{"formula": "V3Mo2", "sg": "R-3m", "xc": "HSE06", "density of states within about 0.2 eV of the Fermi level [states/eV per atom]": 0.555}
{"formula": "TaZrS3Te", "sg": "No. 156", "case": "cell parameters taken from TaMoS3Te", "xc": "optB86b-vdW", "density of states within about 0.2 eV of the Fermi level [states/eV per atom]": 1.010}
{"formula": "PtNi", "sg": "R-3m", "case": "-1% biaxial strain in the (11-20) plane", "measured": "unstrained Ni0.5Pt0.5 (alloy, Fm-3m): ordered moment 0.28 μB (for Ni, magnetic diffuse neutron scattering)", "xc": "optB86b-vdW", "density of states within about 0.2 eV of the Fermi level [states/eV per atom]": 1.491, "mean Fermi velocity [10⁵ m/s]": 3.252, "spin polarisation near the Fermi level [%]": -60.88, "largest spin moment on one atom [μB]": 0.741}
{"formula": "Cr3Si-type Nb3Si", "case": "(001) in-plane biaxial strain of +3%", "xc": "rev-vdW-DF2", "density of states within about 0.2 eV of the Fermi level [states/eV per atom]": 1.283}
{"formula": "Ga3BNAs3", "sg": "No. 8", "xc": "LDA", "density of states within about 0.2 eV of the Fermi level [states/eV per atom]": 0.105}
{"formula": "Ba2NiSeO6", "sg": "No. 225", "xc": "GAM", "remark": "not the ground state", "density of states within about 0.2 eV of the Fermi level [states/eV per atom]": 0.544, "spin polarisation near the Fermi level [%]": -99.23, "largest spin moment on one atom [μB]": 1.436}
{"formula": "MoCo2B2", "sg": "No. 139", "xc": "LDA (VWN)", "density of states within about 0.2 eV of the Fermi level [states/eV per atom]": 0.662}
{"formula": "TiPt2SSe5", "sg": "No. 156", "xc": "LDA", "density of states within about 0.2 eV of the Fermi level [states/eV per atom]": 0.217}
{"formula": "ScCoFeGe2", "sg": "I-4m2", "case": "-1.5% biaxial strain in the (001) plane", "xc": "PBEsol", "density of states within about 0.2 eV of the Fermi level [states/eV per atom]": 0.725, "energy relative to the unstrained cell [meV/atom]": 4.996, "mean in-plane stress, positive in tension [GPa]": -3.379}
{"formula": "NbPt2", "sg": "No. 227", "xc": "LDA (VWN)+SOC", "density of states within about 0.2 eV of the Fermi level [states/eV per atom]": 1.214}
{"formula": "Sc2RuPd", "sg": "No. 123", "case": "cell parameters taken from Sc2RuNi", "xc": "r2SCAN+SOC", "density of states within about 0.2 eV of the Fermi level [states/eV per atom]": 0.278}
{"formula": "TiVGe2Si2", "sg": "No. 5", "xc": "r2SCAN+rVV10+SOC", "density of states within about 0.2 eV of the Fermi level [states/eV per atom]": 0.343}
{"formula": "Tl2O2ClI", "sg": "No. 25", "xc": "rVV10", "density of states within about 0.2 eV of the Fermi level [states/eV per atom]": 0.177, "shear modulus (Hill average) [GPa]": 13.18, "Young's modulus (Hill average) [GPa]": 34.90, "Poisson's ratio (Hill average)": 0.325}
{"formula": "Ti2MoS5Se", "sg": "No. 156", "xc": "GFN1-xTB (tight binding)", "remark": "doubtful: it relaxed to a cell whose proportions differ from the given one's by over 8%", "density of states within about 0.2 eV of the Fermi level [states/eV per atom]": 0.986, "shear modulus (Hill average) [GPa]": 16.56, "Young's modulus (Hill average) [GPa]": 44.06, "elastic constant C11 [GPa]": 98.01, "elastic constant C12 [GPa]": 23.13, "elastic constant C13 [GPa]": 20.36}
{"formula": "NbGaN2", "sg": "No. 156", "xc": "HSE06", "density of states within about 0.2 eV of the Fermi level [states/eV per atom]": 0.324, "mean Fermi velocity [10⁵ m/s]": 4.517, "elastic constant C11 [GPa]": 257.5, "elastic constant C12 [GPa]": 192.5, "elastic constant C13 [GPa]": 130.9, "elastic constant C33 [GPa]": 403.7}
{"formula": "Li2Hg2PSb", "sg": "R3m", "xc": "LDA", "density of states within about 0.2 eV of the Fermi level [states/eV per atom]": 0.107}
{"formula": "TiAg", "sg": "No. 51", "xc": "LDA", "density of states within about 0.2 eV of the Fermi level [states/eV per atom]": 1.432, "mean Fermi velocity [10⁵ m/s]": 2.419, "spin polarisation near the Fermi level [%]": -8.77, "largest spin moment on one atom [μB]": 0.288}
{"formula": "YPd2AlGa2", "sg": "P-3m1", "xc": "r²SCAN", "density of states within about 0.2 eV of the Fermi level [states/eV per atom]": 0.456, "Drude plasma energy (mean over directions) [eV]": 5.532, "Drude plasma energy (in the basal plane) [eV]": 5.921, "Drude plasma energy (along c) [eV]": 4.655, "resistivity times mean free path, ρλ (mean over directions) [10⁻¹⁶ Ω m²]": 11.21, "resistivity times mean free path, ρλ (in the basal plane) [10⁻¹⁶ Ω m²]": 9.951}
{"formula": "YPdZnGe2", "sg": "No. 119", "case": "cell parameters taken from YPdZnSi2", "xc": "r²SCAN", "density of states within about 0.2 eV of the Fermi level [states/eV per atom]": 0.187, "Drude plasma energy (mean over directions) [eV]": 4.536, "Drude plasma energy (in the basal plane) [eV]": 4.748, "Drude plasma energy (along c) [eV]": 4.079, "resistivity times mean free path, ρλ (mean over directions) [10⁻¹⁶ Ω m²]": 20.66, "resistivity times mean free path, ρλ (in the basal plane) [10⁻¹⁶ Ω m²]": 19.89}
{"formula": "Sc3CdGa2", "sg": "P4/mmm", "xc": "HSE06", "density of states within about 0.2 eV of the Fermi level [states/eV per atom]": 0.381, "shear modulus (Hill average) [GPa]": 44.00, "Young's modulus (Hill average) [GPa]": 111.3, "elastic constant C11 [GPa]": 109.1, "elastic constant C12 [GPa]": 58.95, "elastic constant C13 [GPa]": 68.41}
{"formula": "CrNi4", "sg": "No. 87", "case": "cell parameters taken from WNi4", "xc": "BLYP", "density of states within about 0.2 eV of the Fermi level [states/eV per atom]": 1.555}
{"formula": "LiRhNiIn", "sg": "No. 216", "xc": "HSE06", "density of states within about 0.2 eV of the Fermi level [states/eV per atom]": 0.299, "mean Fermi velocity [10⁵ m/s]": 6.829, "shear modulus (Hill average) [GPa]": 47.98, "Young's modulus (Hill average) [GPa]": 127.7, "elastic constant C11 [GPa]": 166.9, "elastic constant C12 [GPa]": 105.4}
{"formula": "NiTaP2", "sg": "No. 194", "xc": "optB88-vdW", "density of states within about 0.2 eV of the Fermi level [states/eV per atom]": 0.443}
{"formula": "LuCoC2", "sg": "No. 38", "case": "[001]–[010] shear strain: +2.25%", "xc": "r2SCAN+SOC", "density of states within about 0.2 eV of the Fermi level [states/eV per atom]": 0.360, "energy relative to the unstrained cell [meV/atom]": 2.672, "shear stress [GPa]": 3.393}